Computed values

With HSE12, we obtain for Al₃PSb₂ in P3m1, #156 a theoretical band gap of 1.20 eV.
With r2SCAN, we obtain for YZr₂Ni₂ in I4/mmm, #139 (lattice fixed to that of YTa₂Ni₂) a density of states within about 0.2 eV of the Fermi level of 1.141 states/eV per atom.
With r2SCAN, we obtain for CsMgBeBr₅ in P1, #1 a lowest optical phonon at the zone centre (negative if imaginary) of 32.02 cm⁻¹.
Calculations on LaCu₂InO₄ in P3̄m1, #164 (+1.5% equibiaxial strain in (0001)) with AM05 yield an energy relative to the unstrained cell of 2.978 meV/atom and a mean in-plane stress, positive in tension of 2.158 GPa.
Calculations on Ca3Ag in P-6m2 with PBEsol yield a lowest optical phonon at the zone centre (negative if imaginary) of 57.16 cm⁻¹.
With r2SCAN, we obtain for InSbO₃ in R3m, #160 (under an applied pressure of 3 GPa) (remark: without LO-TO splitting) a highest zone-center phonon of 707 cm⁻¹.
With r²SCAN+D3(BJ), we obtain for Fr₂Ga₂P₂O in C2/m, #12 a formation energy of -0.94 eV per atom.
With HSE06, we obtain for Ag₇In in Fm3̄m, #225 a density of states within about 0.2 eV of the Fermi level of 0.162 states/eV per atom.
With rVV10, we obtain for Sc₂S₂BrI in Pmm2, #25 a hole mass (harmonic mean over directions) of 0.454 m_e, a shear modulus (Hill average) of 19.97 GPa, a Young's modulus (Hill average) of 48.47 GPa and a Poisson's ratio (Hill average) of 0.214.
With BEEF-vdW, we obtain for Ag₃InGa₂Te₆ in C2, #5 a volume of 33.7 Å³ per atom.
Calculations on BeCu₂Cl₄ in I4̄2m, #121 (under an applied pressure of 16 GPa) with HSE03 yield a volume of 15.6 Å³ per atom.
With PBEsol, we obtain for LiZnAs in P4/nmm, #129 an electron effective mass of 0.42 electron masses.
Calculations on alpha-PbO₂ in Pbcn, #60 (uniaxial [100] strain of -1%) with r2SCAN (remark: without LO-TO splitting) yield a highest zone-center phonon of 625 cm⁻¹. As measured, unstrained PbO2 (P42/mnm) has a highest zone-centre phonon of 653 cm⁻¹ (Raman).
Calculations on MgZrCo in Cmcm with HSE06 yield a lowest optical phonon at the zone centre (negative if imaginary) of 100.7 cm⁻¹.
With r²SCAN+D3(BJ)-ATM, we obtain for Zn₂TaN₃ in Cmc2₁, #36 a volume of 12.5 Å³ per atom.
With r2SCAN, we obtain for Mg₃AuN in Pm3̄m, #221 an electron-phonon coupling constant λ of 0.324 and an electrons' mean free path at 300 K of 13.70 nm.